Simulation summary

- trigonal Zn2SeCl2 [P-3m1]: PBEsol+D3 (remark: doubtful) hole effective mass mh* harmonically averaged over directions 0.371 mₑ
- rhombohedral MgZn3O4 (magnesium zinc oxide) [R-3m], at 2 GPa: hybrid DFT (HSE06) calculated electronic band gap 3.43 eV; vs measured: MgZn3O4 (alloy, P63mc): band gap = 3.83 eV (film, optical absorption)
- tetragonal AgAlSiO4 [I-4]: DFT (r2SCAN) lowest optical-branch frequency at the BZ center (negative for an imaginary mode) 75.26 cm⁻¹, Tr(κL)/3 at 300 K 3.773 W m⁻¹ K⁻¹, lattice thermal conductivity perpendicular to the c axis at 300 K 3.906 W m⁻¹ K⁻¹, lattice contribution to the c-axis thermal conductivity at 300 K 3.506 W m⁻¹ K⁻¹, directionally averaged lattice thermal conductivity at 300 K without isotope scattering 3.780 W m⁻¹ K⁻¹
- rhombohedral GaAlB2N4 [R3m], +1% biaxial strain in the (0001) plane: PET-OMAD-S (machine-learned potential) elastic strain energy 2.830 meV per atom, average in-plane stress (tensile positive) 5.334 GPa
- orthorhombic PdSbAs [Pmn21], +1.6% biaxial strain in the (001) plane: DFT (PBEsol) calculated electronic band gap 0.00 eV
- hexagonal KCaYF6 (potassium calcium yttrium fluoride) [P-6]: DFT (PBEsol) bulk modulus 78 GPa
- FeAg2Cu [P4/mmm]: DFT (r2SCAN) calculated electronic band gap 0.00 eV
- LiNbO3-type ZnTiO3 [R3c], +3% biaxial strain in the (0001) plane: hybrid DFT (HSE06) calculated electronic band gap 4.54 eV; vs measured: unstrained ZnTiO3 (R-3): band gap = 3.06 eV